Calculated properties

Measurements on BiVO4 (C2/c) find a thermal conductivity of 1.74 W/(m K) (polycrystal, 96% dense, 295 K, laser flash diffusivity with DSC heat capacity). Within Boltzmann equation in r²SCAN, tetragonal zircon BiVO4 is found to have a share of the lattice thermal conductivity that is tunnelling between modes at 300 K by the Boltzmann equation in r2SCAN of 23.32 %, a ratio of the best direction's lattice thermal conductivity to the worst's at 300 K by the Boltzmann equation in r2SCAN of 1.61, a lattice thermal conductivity in its worst direction at 300 K by the Boltzmann equation in r2SCAN of 1.57 W/(m K), a mean width of the phonons, as a share of their frequency, at 300 K by the Boltzmann equation in r2SCAN of 6.57 %, a mean lattice thermal conductivity at 300 K by the Boltzmann equation in r2SCAN of 1.89 W/(m K) and a mean lattice thermal conductivity in r2SCAN at 300 K in grains of 20 nm of 1.42 W/(m K).